DFT results

AgAuSnO$_2$ [C2/c], on the lattice of AgAuPbO2 / HSE06 / calculated smallest direct gap: 2.304 eV
BeHg2Zn2S5 [C2221] / HSE12s / calculated band-gap energy: 1.84 eV
FePtPd$_2$ [P3m1] / EAM (force field) / elastic tensor component C$_{44}$: 43.24 GPa / Hill-averaged Poisson ratio: 0.377 / v$_L$ (polycrystal): 4.458 km/s / aggregate shear-wave velocity V$_S$: 1.978 km/s / Debye temperature Θ$_D$ from the average sound velocity: 277.1 K
CH$_7$N$_7$O$_4$ [Pc], -3% biaxial strain in the (001) plane / r2SCAN+D4 (remark: doubtful) / conduction-band effective mass: 5.84 m₀
Fe$_5$Al$_6$ [Immm], +1% biaxial strain in the (010) plane / PBEsol / mean atomic volume: 12.8 A^3/atom
Al$_3$AuO$_6$ [P$\bar{1}$], at 4 GPa / HSE06 / d$_{max}$ from Au to its first coordination shell: 1.971 Å / relative volume change: -1.975 %
NaGaSi [P4/nmm] / PBEsol / mean atomic volume: 20.6 A^3/atom
CaAuSb [P6$_3$mc] / PBEsol / mean atomic volume: 23.7 A^3/atom; vs expt.: CaAuSb (P63/mmc): volume = 23.85 Å³/atom (diffraction)
ordered Al$_{4.5}$In$_{1.5}$N [P$\bar{3}$m1] / r2SCAN / mean atomic volume: 17.3 A^3/atom
Ta2O5 [C2/m], -2.4% uniaxial strain along [100] / SevenNet-l3i5 (machine-learned potential) (remark: doubtful: it relaxed to a cell whose proportions differ from the given one's by over 8%) / mean atomic volume: 18.2 A^3/atom; vs expt.: unstrained Ta2O5 (Pmmm): volume = 12.73 Å³/atom (diffraction)
TiAu4 [Pnma] / PET-MAD-S 1.6 (machine-learned potential) / Debye temperature Θ$_D$ from the average sound velocity: 201.2 K
Co$_4$NiPt$_3$ [Cm], on the lattice of Co4PdPt3 / PBEsol / calculated band-gap energy: 0.00 eV